r2SCAN, intrinsic part, bands filled at 300 K gives ScTa4C4 (C2/m) a spin Hall conductivity in r2SCAN with the spin along its own flow of 351 ħ/e S/cm and a spin Hall conductivity in r2SCAN of -481 ħ/e S/cm.

r2SCAN with the coupling to phonons predicts that Cu1 O1 Sc3 (Cmcm) has a Sommerfeld coefficient γ in r2SCAN, with any correction for spin-orbit coupling of 16.86 mJ/(mol K²).

AMSET without the carriers' screening of phonons (r2SCAN's bands fitted to HSE06's, with spin-orbit coupling) gives potassium silicide (KSi) (I41/acd) a share of polar phonons in the pure crystal's scattering of holes at 600 K of 97 %, a ratio of the best axis's peak power factor with holes at 600 K by AMSET to the worst axis's at that doping of 1.7, a peak power factor with holes at 600 K by AMSET along the best axis of 1.5 μW/(cm K²), a conductivity with 10¹⁹ holes per cm³ at 600 K by AMSET of 2 S/cm and a mobility with 10¹⁹ holes per cm³ at 600 K by AMSET of 1 cm²/(V s).

r²SCAN predicts that B2 YMg has a formation energy of -0.1 eV per atom. In experiments on YMg (Pm-3m), the formation enthalpy is -25.3 kJ/mol (by calorimetry).

r²SCAN gives Bi1 Rh1 Te1 (P213) a lattice thermal conductivity in its best direction at 300 K by the Boltzmann equation in r2SCAN of 9.60 W/(m K).

anisotropic Eliashberg theory in r2SCAN predicts that YScS2 (R-3m) has a superconducting temperature by anisotropic Eliashberg theory in r2SCAN of 6.8 K.

PBEsol gives La4Ga6O15 (Ima2) a largest longitudinal piezoelectric stress coefficient of 0.84 C/m², a hydrostatic piezoelectric coefficient of 1.4 pC/N and a least principal strain coefficient in a field along the polar axis of -0.7 pC/N.

r²SCAN predicts that Ba3Sn2 (P4/mbm) has a formation energy of -0.7 eV per atom.

HSE06 gives thortveitite-type calcium pyroarsenate a volume of 14 Å³ per atom.

r2SCAN, for the best-conducting or the mean polarisation predicts that Pb2 Pt3 Te2 (R-3m) (remark: above a zero of ε1 at 0.89 eV that is too damped to count) has an energy of the lowest plasmon for the best-conducting or the mean polarisation of 13.79 eV.

r²SCAN gives Cu2 Na1 O2 (Pnma) a largest atomic moment of 0.60 μB, a magnetisation of 0.00 T and a lead of parallel spins over the best other order of -5 meV per magnetic atom. When it is measured, the ordered moment is 0.56 μB (for Cu, on the magnetic Cu²⁺ site, by neutron diffraction).

the Boltzmann equation for a metal (r2SCAN, scaled by Ziman's formula, with PBEsol's spin-orbit correction) predicts that In4SbSe3 (I4/mmm) has a phonon-limited resistivity at 77 K by Ziman's formula in r2SCAN, with any correction for spin-orbit coupling of 7.15 μΩ cm.